DFT results

| formula | symmetry | method | result | lab value |
|---|---|---|---|---|
| KCaAs | P63/mmc | HSE06 | calculated min. direct gap 1.44 eV | - |
| CsCdSbTe2S | Cmc2_1 | HSE06 | calculated min. direct gap 1.55 eV | - |
| Se4O8 | I-4 | r2SCAN+D4 | calculated min. direct gap 3.93 eV | - |
| Ag2BeF4 | P-42m | HSE06 | calculated min. direct gap 4.01 eV | - |
| ordered Rb0.5Li0.5LaS2 | R-3m | HSE06 | calculated min. direct gap 3.64 eV | - |
| Cs3IO5 | Cmcm | HSE06 | calculated min. direct gap 3.98 eV | - |
| Ca2LaLuO5 | R3m | r2SCAN | calculated min. direct gap 4.23 eV | - |
| AgFeS2 | I-42d | PBE | calculated min. direct gap 0.40 eV | - |
| Mn3SeS2 | Immm | HSE06 | calculated min. direct gap 2.86 eV; density 4.60 g/cm³ | - |
| CdMnTe2 | R3m | r2SCAN+rVV10 | calculated min. direct gap 1.81 eV | CdMnTe2 (alloy, F-43m): band gap 2.2 eV (293 K, optical absorption edge) |
| Pb2AlF7 | Cc | PBE | calculated min. direct gap 5.01 eV | - |
| KAgPdF6 | P3m1 | HSE06 | calculated min. direct gap 3.55 eV | - |
| AuTeI | P21/c | HSE06 | calculated min. direct gap 1.47 eV | optical gap 0.9 eV (approximate value, spectral reflectance) |
| Na3VCl6 | P21/c | r2SCAN+U | calculated min. direct gap 1.52 eV | - |
| MnIn2SnP4 | I-4 | HSE06 | calculated min. direct gap 1.45 eV | - |
| TiMnPd2Sb2 | I-42d | PBE | calculated min. direct gap 0.55 eV | - |
| Na2CuFeO4 | P2_1/m | r2SCAN+U | calculated min. direct gap 1.01 eV | - |
| MnFeCrTcO6 | R3 | r2SCAN+U | calculated min. direct gap 1.42 eV | - |
| K5AgO2I2 | Pbam | HSE06 | calculated min. direct gap 3.18 eV | - |
| CsMoI4 | R3m | r2SCAN+rVV10 | calculated min. direct gap 1.38 eV | - |
| ZrV2O7 | P6_3/mmc | r2SCAN | calculated min. direct gap 2.88 eV | ZrV2O7 (Pa-3): optical gap 2.05 eV (ceramic, 298 K, UV-vis absorption) |
| famatinite (Cu3SbS4) | - | HSE06 | calculated min. direct gap 0.42 eV | band gap 0.74 eV (famatinite, 298 K) |
| cubic FeF3 | Pm-3m | r2SCAN+U | calculated min. direct gap 4.29 eV | - |
| Sr2MnSnO6 | R-3 | HSE06 | calculated min. direct gap 2.64 eV | - |
| LiBeBO3 | P21 | r2SCAN | calculated min. direct gap 8.87 eV | - |
| 4H-CdBr2 | - | HSE06 | calculated min. direct gap 4.07 eV | CdBr2 (R-3m): band gap 4.5 eV |
| MgPtO3 | Fddd | r2SCAN+U | calculated min. direct gap 2.22 eV | - |
| Tl2FeO5 | C2/c | r2SCAN+U | calculated min. direct gap 0.62 eV | - |
| IrSbP | P21212 | HSE06 | calculated min. direct gap 1.27 eV | - |
| KNiO2 | Pmmn | r2SCAN+rVV10 | calculated min. direct gap 0.62 eV | - |
| BiCdO2Cl | I4mm | HSE06 | calculated min. direct gap 2.97 eV | - |
| Na3Sc3Zr2Se10 | Cm | HSE06 | calculated min. direct gap 1.17 eV | - |